crystal	symmetry	system	method	average volume per atom [A^3/atom]	expt.
NbV2Se6	P-31m	-	r²SCAN+rVV10	21.4	-
orthorhombic Hg1 Sb3 Zn2	Pbca	-	DFT-r2SCAN	26.1	-
trigonal La1 Li4 Te4	P3̄m1	-	r²SCAN+D4	27.4	-
2H-GaSb	-	-	DFT-r2SCAN	28.8	-
orthorhombic Ga2 Li1 Na1	Cmcm	spin polarization neglected	r²SCAN+rVV10	17.8	-
cubic Ir4 Mg1 Sc3	Im3̄m	-	DFT-r2SCAN	16.0	-
trigonal Al9 Sc2 Y1	P3̄m1	-	DFT-r2SCAN	17.7	-
MoSi2	Fddd	-	DFT-r2SCAN	13.3	MoSi2 (I4/mmm): volume 13.42 Å³/atom (diffraction)
trigonal Bi1 Te2	P3̄m1	-	optB86b-vdW	33.5	-
Ba3La(BO3)3	R-3	-	PBE0	15.2	-
monoclinic Nb1 O2	C2/m	-	DFT-r2SCAN	13.5	Nb1 O2 (I41/a): volume 11.71 Å³/atom (diffraction)
monoclinic O5 Pd1 Zn4	P2/m	-	DFT-r2SCAN	11.9	-
Ti2NbCdB4	P-6m2	-	DFT-r2SCAN	11.5	-
rhombohedral Ca3 N8 Ta1 Zr4	R3̄m	-	DFT-r2SCAN	12.5	-
trigonal As2 Cu1 Y1 Zn1	P3m1	-	DFT-r2SCAN	19.5	-
tetragonal O1 P1 Y1 Zn1	P4/nmm	-	DFT-HSE06	16.4	-